Computed values

Within DFT (PBEsol), TiTaNbN3 (space group Imm2) (+3.6% shear strain between [010] and [100]) is found to have a calculated band gap of 0.0 eV.
Within HSE06 hybrid DFT, MgY2Se4 (space group No. 187) is found to have a calculated smallest direct gap of 2.422 eV.
Within optB88-vdW, HfZrN2 (space group No. 123) (biaxially strained by +2.4% in the (001) plane) is found to have a density of states within about 0.2 eV of the Fermi level of 0.324 states/eV per atom and a mean Fermi velocity of 9.742 10⁵ m/s.
Within DFT (PBE), a sheet of NbTe2 is found to have a mean distance to the nearest neighbour of 2.814 Å, a height between the outermost atoms of 4.249 Å, a lattice constant a of 3.389 Å, a lattice constant b of 6.661 Å and a mean distance from the Nb site to its 8 nearest neighbours of 2.906 Å.
Ta2O5 (space group No. 65) (uniaxially strained by +2% along [010], zero transverse strain) was studied in DFT (PBE), where its lowest optical phonon at the zone centre (negative if imaginary) equals 22.62 cm⁻¹, its mean electronic relative permittivity equals 5.459 and its long-wavelength refractive index (mean over directions) equals 2.336. When unstrained Ta2O5 (phase not stated) is measured, the electronic permittivity is 4.84 (from refractive index squared) and the refractive index is 2.24 (single crystal, at 514.5 nm).
AlTaO4 (space group Cmc21) (+1.5% biaxial strain in the (001) plane, other dimensions held) was studied in DFT (PBEsol), where its energy relative to the unstrained cell equals 6.694 meV/atom and its mean in-plane stress, positive in tension equals 5.829 GPa.
Within PBE0@PBE, SrPbAsBr (space group Pmm2) (on the lattice of SrPbAsI) is found to have a calculated band gap of 1.4 eV.
cristobalite-type GeO2 (space group No. 92) (biaxially strained by -1% in the (001) plane) was studied in DFT (PBE), where its calculated smallest direct gap equals 3.136 eV. In the lab, unstrained GeO2 (rutile, P42/mnm) shows a band gap of 4.68 eV (10 K, optical absorption).
Within PET-MAD-S 1.6+D3(BJ) (machine-learned potential), Ga4TeSeS2 (space group P3m1) (-3% biaxial strain in the (0001) plane, other dimensions held) is found to have a lowest optical phonon at the zone centre (negative if imaginary) of 22.88 cm⁻¹.
Within PET-OMat-S (machine-learned potential), HCoS2 (space group No. 63) is found to have a formation energy of -0.2 eV per atom.
RhCo7 (space group C2/m) was studied in PET-OMat-S (machine-learned potential), where its formation energy equals 0.0 eV per atom.
Within DFT-LDA, Zr2TiGeO8 (space group No. 8) is found to have a volume of 13 Å³ per atom.
BiTe (space group Fm-3m) was studied in LAK, where its density of states within about 0.2 eV of the Fermi level equals 0.830 states/eV per atom.
MgTi2O4 (space group Fd-3m) (-1% biaxial strain in the (001) plane) was studied in r2SCAN meta-GGA, where its volume equals 11 Å³ per atom.
anti-K2NiF4-type Ba4As2O was studied in DFT (PBEsol), where its density equals 5.221 g/cm³, its mean distance to the nearest neighbour equals 2.889 Å, its lattice constant a equals 5.152 Å, its lattice constant c equals 17.13 Å and its mean distance from the As site to its 9 nearest neighbours equals 3.549 Å. Experiment gives it a = 5.125 Å.
Within PET-OMat-S (machine-learned potential), AuCu2 (space group No. 227) is found to have a lowest optical phonon at the zone centre (negative if imaginary) of 40.05 cm⁻¹.
In5Ga3P3Sb5 (space group No. 6) (biaxially strained by -1.2% in the (100) plane) was studied in DFT (PBEsol), where its energy relative to the unstrained cell equals 2.153 meV/atom and its mean in-plane stress, positive in tension equals -1.016 GPa.
MgGeN2 (space group No. 122) was studied in DFT (PBEsol), where its volume equals 12 Å³ per atom.
Ag2TaNbO6 (space group No. 146) (biaxially strained by +3.6% in the (0001) plane) was studied in PET-MAD-S 1.6 (machine-learned potential), where its volume equals 13 Å³ per atom.
Within DFT (PBEsol), Li6CoPb2 (space group No. 189) is found to have a volume of 18 Å³ per atom.
Within PBE+D3(BJ), In6SbAs2P3 (space group No. 157) (biaxially strained by +2% in the (0001) plane) is found to have an energy relative to the unstrained cell of 7.307 meV/atom and a mean in-plane stress, positive in tension of 2.245 GPa.
Within PBE+D3(BJ), gray selenium (Se) (external pressure of 4 GPa) (remark: doubtful: the gap is so narrow that the bands may be crossed or inverted) is found to have a calculated band gap of 0.1 eV. In experiments on Se (P3121) at ambient pressure, the band gap is 1.79 eV.
Within DFT (PBEsol), InGaNSb (space group No. 160) (biaxially strained by +1% in the (0001) plane) is found to have a strain normal to the (0001) plane of -0.669 %.
LiOsO3 (space group R-3c) (+0.75% biaxial strain in the (0001) plane) was studied in DFT (PBE), where its volume equals 10 Å³ per atom.